Calculated properties

## orthorhombic SrSc<sub>2</sub>HfO<sub>6</sub> (space group #44)
PBEsol results
volume: 12.5 Å³ per atom

## L10 AuCu
EAM (force field) results
remark: doubtful: it relaxed to a cell whose proportions differ from the given one's by over 8%
volume: 14.1 Å³ per atom
observed: volume 14.39 Å³/atom (diffraction)

## rock-salt cadmium telluride (space group #225)
PET-OMAD-S (machine-learned potential) results
volume: 26.9 Å³ per atom
observed: CdTe (F-43m): volume 34.01 Å³/atom (diffraction)

## orthorhombic NiAuSn<sub>8</sub> (space group #21)
PBEsol results
volume: 23.5 Å³ per atom

## CuCd2ZnO4 (space group P3m1)
PET-OMat-S (machine-learned potential) results
volume: 14.4 Å³ per atom

## orthorhombic Ru<sub>3</sub>Co (space group #71)
PBEsol results
volume: 12.8 Å³ per atom

## cubic tantalum metal (Ta) (space group #229), under 5 GPa pressure
CHGNet 0.3.0 (machine-learned potential) results
volume: 17.9 Å³ per atom
observed: Ta (Im-3m) at ambient pressure: volume 18.06 Å³/atom (diffraction)

## rhombohedral ordered Rb<sub>0.5</sub>Li<sub>0.5</sub>Cl<sub>0.5</sub>Br<sub>0.5</sub> (space group #160)
SevenNet-l3i5+D3(BJ) (machine-learned potential) results
volume: 26.4 Å³ per atom